Within PBE, Ta2N2PI (space group Pc, No. 7) is found to have an atomic volume of 20.8 Å³ per atom.

CoGeVO4 (space group Pnma, No. 62) was studied in PBE+U, where its atomic volume equals 11.8 Å³ per atom.

Within revPBE, ordered Sn0.5Ge0.5 (space group P63mc, No. 186) (at 6 GPa) is found to have an atomic volume of 27.6 Å³ per atom.

Within PBE+U, KMnZrF7 (space group Cmcm, No. 63) is found to have an atomic volume of 15.5 Å³ per atom.

Within PBE, PbSrHf2O6 (space group P4/mmm, No. 123) (at 3 GPa) is found to have an atomic volume of 14.0 Å³ per atom.

Within CHGNet 0.3.0+D3(BJ) (machine-learned potential), Zr3Se2S4 (space group P-1, No. 2) (-0.5% biaxial strain in the (001) plane) is found to have an atomic volume of 23.2 Å³ per atom.

Within rev-vdW-DF2, SnGeSeTe (space group Pmn21) (+0.75% uniaxial strain along [100]) is found to have an atomic volume of 28.0 Å³ per atom.

Within GFN1-xTB (tight binding), Ge4SnC3 (space group P3m1, No. 156) (+1.5% biaxial strain in the (0001) plane) is found to have an atomic volume of 16.4 Å³ per atom.

NiAgIn4 (space group I422, No. 97) (+1% biaxial strain in the (001) plane) was studied in r²SCAN, where its atomic volume equals 20.5 Å³ per atom.

Within PBE, GeZnO2 (space group P3m1, No. 156) is found to have an atomic volume of 15.6 Å³ per atom.

ScZrRu3Ni3 (space group P-4m2, No. 115) (+1.6% uniaxial strain along [110]) was studied in PET-OMat-S (machine-learned potential), where its atomic volume equals 14.2 Å³ per atom.

Within r²SCAN, ordered GaP0.8As0.2 (space group Cm, No. 8) is found to have an atomic volume of 20.7 Å³ per atom.

Within PBEsol, Si3Ge5 (space group Pm) (-1% biaxial strain in the (010) plane) is found to have an atomic volume of 21.5 Å³ per atom.

Within PBE+U, RbK2V3O8 (space group P-3m1, No. 164) is found to have an atomic volume of 15.8 Å³ per atom.

Within PBE, ordered SnS0.5Te0.5 (space group P4/mmm, No. 123) is found to have an atomic volume of 29.1 Å³ per atom.

Within PET-OMAD-S (machine-learned potential), tantalum tetratelluride (space group P4/mcc, No. 124) is found to have an atomic volume of 28.8 Å³ per atom. When TaTe4 (P4cc) is measured, the volume is 28.89 Å³/atom (diffraction).

Fe2RuPd2Ni3 (space group Pmm2) was studied in PBE, where its atomic volume equals 12.8 Å³ per atom.

Within r2SCAN+D3(BJ)-ATM, Cs2ZrBrI5 (space group I4mm) is found to have an atomic volume of 43.1 Å³ per atom.

PdReSe4 (space group P3m1) (at 1.5 GPa) was studied in rev-vdW-DF2, where its atomic volume equals 20.4 Å³ per atom.

Within PET-OMat-S (machine-learned potential), FePtPdNi (space group Pmmm, No. 47) is found to have an atomic volume of 13.6 Å³ per atom.

Ge2SiC (space group P-6m2, No. 187) was studied in rev-vdW-DF2, where its atomic volume equals 21.7 Å³ per atom.

Within PBE, CsCl-type AgZn (+0.75% uniaxial strain along [110]) (remark: doubtful: the k-mesh, or the interpolation on it, may be too coarse) is found to have an atomic volume of 16.1 Å³ per atom. Experimentally, unstrained AgZn (Pm-3m) has a volume of 15.72 Å³/atom (diffraction).

CuZr (space group Cmcm) (-1.5% biaxial strain in the (100) plane) was studied in PBEsol, where its atomic volume equals 16.7 Å³ per atom.

TaSbO5 (space group P2/m, No. 10) was studied in r²SCAN, where its atomic volume equals 13.6 Å³ per atom.